Calculated properties

rhombohedral ordered LiTa0.5Nb0.5O3 (R-3, No. 148) by HSE06@PBE -> calculated VBM–CBM gap 4.8 eV
trigonal Y3ScIn4B4N12 (P3m1, No. 156) by PET-MAD-S 1.6 (machine-learned potential) -> V/N 12 Å³ per atom
monoclinic Hf5Zr2N7 (C2/m, No. 12) by PET-OMAD-S (machine-learned potential) -> bulk modulus B 259 GPa
orthorhombic yttrium metaborate (Ibam, No. 72), +1.2% biaxial strain in the (100) plane by r2SCAN -> calculated minimum direct band gap 5.792 eV
HfSSe, nanosheet by LDA -> electron effective mass m* 0.37 mₑ
monoclinic GaAl2N3 (Cm, No. 8), -2.4% uniaxial strain along [100] by HSE06@PBE -> calculated VBM–CBM gap 4.5 eV [measured: GaAl2N3 (alloy, P63mc): band gap = 4.87 eV (film, optical transmittance and reflectance)]
trigonal Cu3In2ScO6 (P-3m1, No. 164) by PBEsol+U -> calculated minimum direct band gap 1.217 eV
orthorhombic K2CuSb (Cmcm, No. 63) by r2SCAN -> V/N 32 Å³ per atom
cubic Ba2TiMnO6 (Fm-3m, No. 225) by SevenNet-l3i5 (machine-learned potential) (remark: not the ground state) -> min. optical phonon freq. at Γ (imag. as negative) -123.1 cm⁻¹
Ta3MnS6 (P63/mcm) by LDA -> V/N 16 Å³ per atom
monoclinic W3Re (P2/m, No. 10), -1% biaxial strain in the (001) plane by EAM (force field) -> V/N 15 Å³ per atom
Hf5NbN6 (C2/m) by LDA -> mean density of states in a window of roughly ±0.4 eV centred on EF 0.297 states/eV per atom
tetragonal KLaTi2O6 (I-42m, No. 121) by PBEsol (remark: doubtful) -> electron effective mass m* 1.02 mₑ
Fe2Co2PtNi (P4mm), +1.2% biaxial strain in the (001) plane by PBE -> out-of-plane strain ε⊥ for the (001) orientation -1.663 %
tetragonal CuGeO2 (P4/nmm, No. 129), on the lattice of SnGeO2 by HSE06 -> calculated VBM–CBM gap 0.0 eV
monoclinic W3VSe2Te6 (Pm, No. 6) by PBE+D3(BJ) -> formation energy per atom -0.2 eV per atom